We ran r2SCAN on L12 Pd3Y and found that its formation energy is -0.9 eV per atom. In experiments on it, the formation enthalpy is -316 kJ/mol, or -0.8188 eV/atom (direct synthesis calorimetry). When Ta4AlC3 (P63/mmc) is calculated with HSE06+D3, the volume is 12 Å³ per atom. Experiment gives it a volume of 12.64 Å³/atom (293 K, diffraction). We ran B3LYP on rock-salt LaTe (Fm-3m, no. 225) and found that its formation energy is -1.8 eV per atom. As measured, LaTe (Fm-3m) has a formation enthalpy of -279.2 kJ/mol (298 K, Knudsen effusion mass spectrometry). When Magnéli phase V5O9 (P-1, no. 2) is calculated with SCAN, the spin moment of V is 1.33 μB.